Calculated properties

Within HSE06+D3, C5H6N2O4 (P-1) is found to have a theoretical band gap Eg of 4.96 eV.

Ir3NiSi2 (#122) was studied in r2SCAN-L, where its D(E) averaged from about 0.4 eV below to about 0.4 eV above EF equals 0.595 states/eV per atom.

Y2ScAlO6 (#148) was studied in SevenNet-l3i5 (machine-learned potential), where its mean atomic volume equals 11.7 Å³/atom.

WCrSi4C6 (#156) was studied in AM05, where its magnetic moment equals 0.16 μ_B/atom.

ZnIn2SnN4 (#6) (in the ZnGa2SnN4 lattice) was studied in r2SCAN meta-GGA, where its Debye temperature from elastic wave velocities equals 334.3 K.

Ni2Gd (Fd-3m) was studied in SevenNet-0 (machine-learned potential), where its mean atomic volume equals 15.5 Å³/atom.

Ag2CuSn2 (C2/m) (on the lattice of Ag2CuAl2) was studied in DFT (PBEsol), where its average distance from each atom to its closest neighbor equals 2.652 angstrom and its avg. NN distance at the Sn site (12 neighbors) equals 2.776 angstrom.

Within HSE06 hybrid DFT, TaRu (#123) (-1% biaxial strain parallel to (100)) is found to have a D(E) averaged from about 0.2 eV below to about 0.2 eV above EF of 0.656 states/eV per atom and a ⟨vF⟩ of 7.688 10⁵ m/s.

Within r2SCAN meta-GGA, Hg5S3Se2 (#8) (+2.4% strain applied along the [010] axis) is found to have a longest Hg–X distance (X = first-shell neighbor) of 2.687 angstrom and an avg. transverse strain εT of -0.922 %.

Within GW (G0W0@r2SCAN), K2CdGeSe4 (I-4) is found to have an absorption edge at α = 10 μm⁻¹ of 3.725 eV, a reflectance at 589 nm of 15.19 %, a refractive index at 589 nm of 2.277, an imaginary refractive index (589 nm) of 0.000, a refractive index at 193 nm of 2.469 and an imaginary refractive index (193 nm) of 1.268.

Within SOGGA11, tetragonal silver gallium disulfide is found to have a mean atomic volume of 22.1 Å³/atom. Measurements on it find a volume of 21.15 Å³/atom (diffraction).

Within DFT (PBEsol), Al5P3As2 (C2) is found to have a formation enthalpy of -0.52 eV/atom.

Within DFT (PBEsol), CrMnSb2O8 (Cmmm) is found to have a formation enthalpy of -1.65 eV/atom.

Within BEEF-vdW, MgCdSe2 (P4/mmm) is found to have a D(E) averaged from about 0.2 eV below to about 0.2 eV above EF of 0.159 states/eV per atom and a ⟨vF⟩ of 2.864 10⁵ m/s.

Fe2Rh5Pt (I4/mmm) (-1.5% biaxial strain in the (001) plane) was studied in r2SCAN meta-GGA, where its lattice parameter a equals 5.293 angstrom, its c lattice constant equals 7.717 angstrom, its density equals 12.61 g/cc, its average distance from each atom to its closest neighbor equals 2.647 angstrom, its shortest center-to-vertex distance in the Rh coordination polyhedron equals 2.647 angstrom and its longest Rh–X distance (X = first-shell neighbor) equals 2.688 angstrom.

Within r2SCAN meta-GGA, Ga4NP2Sb (#25) is found to have a lattice parameter a of 3.787 angstrom, a b lattice parameter of 3.840 angstrom, a c lattice constant of 10.76 angstrom, a density of 5.058 g/cc and an average distance from each atom to its closest neighbor of 2.283 angstrom.

Within MACE-MPA-0 (machine-learned potential), Rh7Sn3 (#12) (+3% axial strain along [010] at fixed cross-section) is found to have a strain-induced change in total energy of 10.14 meV per atom and a σ (uniaxial, tension positive) of 6.513 GPa.

BaCaZn2 (#160) was studied in DFT (PBEsol), where its minimum optical phonon frequency ω_min at the Γ point (imaginary modes negative) equals 62.82 cm⁻¹.

Within r2SCAN meta-GGA, magnesium titanium trioxide (MgTiO3) (#167) is found to have a harmonic mean of the directional hole effective masses of 0.670 mₑ and a median photon energy of the optical transitions of 6.197 eV.

HfSc2Pt2Ag3 (#38) (external pressure of 20 GPa) was studied in HSE06 hybrid DFT, where its D(E) averaged from about 0.2 eV below to about 0.2 eV above EF equals 0.417 states/eV per atom.

LaInTeSe (#6) was studied in M06-HF, where its theoretical band gap Eg equals 4.58 eV.

Nb2TiSe6 (#12) was studied in rev-vdW-DF2 (remark: doubtful: it includes the strain energy of another functional's geometry), where its formation enthalpy equals -0.94 eV/atom.

Within LAK, KBaBi (F-43m) is found to have a CBM effective mass of 0.20 mₑ.

magnesium tetraboride (MgB4) (#62) (biaxially strained by +2.4% in the (100) plane, cell otherwise fixed) was studied in DFT (PBEsol), where its theoretical minimum direct band gap equals 0.762 eV.